Experiment gives MnCoSi (Pnma) an ordered moment of 2.2 μB (powder, for Mn, neutron diffraction). Within PBE, orthorhombic MnCoSi in Pnma is found to have a largest spin moment on one atom of 2.920 μB. Within PBE, ordered Mg0.5Zn0.5O in P3m1, No. 156 is found to have an elastic constant C33 of 171.2 GPa and an elastic constant C44 of 43.91 GPa. the Fe-Ir-Pt-Ni compound Fe4Ir2PtNi in C2/m, No. 12 was studied in PBE, where its density of states within about 0.2 eV of the Fermi level equals 1.054 states/eV per atom, its spin polarisation near the Fermi level equals 3.41 % and its largest spin moment on one atom equals 2.601 μB. ordered Sn0.375Si0.125Ge0.5 in P3m1, No. 156 (biaxially strained by -1.2% in the (11-20) plane) was studied in PBE0 (remark: doubtful: the step to a band edge, which was taken from another method's bands, may not hold here), where its computed smallest direct gap equals 0.826 eV. InSb (indium antimonide) in R-3m, No. 166 (constrained to the AlSb lattice) was studied in r2SCAN, where its density of states within about 0.2 eV of the Fermi level equals 0.467 states/eV per atom and its mean Fermi velocity equals 14.85 10⁵ m/s. Within GLLB-SC, MgGeP2 in I-42d, No. 122 (constrained to the MgSiP2 lattice) is found to have a mean electron mass of 0.37 m_e. Experimentally, unstrained Cs2PdF6 (Fm-3m) has a volume of 20.25 Å³/atom (diffraction). Within WC, Cs2PdF6 (cesium palladium fluoride) in Fm-3m, No. 225 (uniaxially strained by -1% along [111]) is found to have a volume of 19 Å³/atom. In6N3P2As in P3m1, No. 156 was studied in MACE-MPA-0 (machine-learned potential), where its shear modulus (Hill average) equals 26.94 GPa, its Young's modulus (Hill average) equals 72.17 GPa, its elastic constant C11 equals 117.3 GPa, its elastic constant C12 equals 55.35 GPa, its elastic constant C13 equals 50.26 GPa and its elastic constant C33 equals 127.5 GPa.